First-principles data

Task: estimate the OFR2 result for ScSb3Se4Te2 (space group P1).
Answer: calculated widest gap near the Fermi level 0.703 eV and calculated gap between filled and empty levels 0.703 eV

Task: estimate the HSE12s result for a Pt-for-Ag substitution in Ag₃Bi₂CsRb₂ (space group R3̄m) (substituted fraction x = 1/12).
Answer: calculated widest gap near the Fermi level 0.672 eV, net spin moment of the cell 1 μB and largest spin moment on one atom 0.285 μB

Q: What does HSE06 give for a neutral Cu-on-Ag antisite defect in AgCuS (space group Cmcm) (24-atom simulation cell)?
A: The calculated widest gap near the Fermi level is 1.135 eV and the calculated gap between filled and empty levels is 1.135 eV.
In experiments on undoped AgCuS (room-temperature orthorhombic (beta), Cmc21), the band gap is 1.25 eV (powder, 300 K, diffuse reflectance).

Q: What does HSE06 give for CdCu₂Se₃SnTe (space group P1)?
A: The calculated widest gap near the Fermi level is 0.722 eV and the calculated gap between filled and empty levels is 0.722 eV.

Task: estimate the HSE06 result for an Al-for-Ga substitution in Ga₂Te₅ (space group I4/m) (substituted fraction x = 1/16).
Answer: calculated widest gap near the Fermi level 1.669 eV and calculated gap between filled and empty levels 1.669 eV
Experiment gives Ga2Te5 (I4/m) a smallest direct gap of 1.36 eV (film, optical absorption corrected for scattering).

Q: What does r2SCAN+rVV10 give for a neutral Te monovacancy (next to 4 Tl and 2 Zr) in Te₄Tl₄Zr (space group C2/m) (27-atom simulation cell)?
A: The calculated widest gap near the Fermi level is 0.874 eV and the calculated gap between filled and empty levels is 0.000 eV.

Task: estimate the HSE06 result for AgBr₃Rb₂ (space group Pnma).
Answer: calculated widest gap near the Fermi level 4.027 eV and calculated gap between filled and empty levels 4.027 eV

Q: What does HSE06 give for a Ti-for-Ir substitution in H₆IrK₂Na (space group Fm3̄m) (substituted fraction x = 1/4) (remark: doubtful)?
A: The calculated widest gap near the Fermi level is 2.706 eV.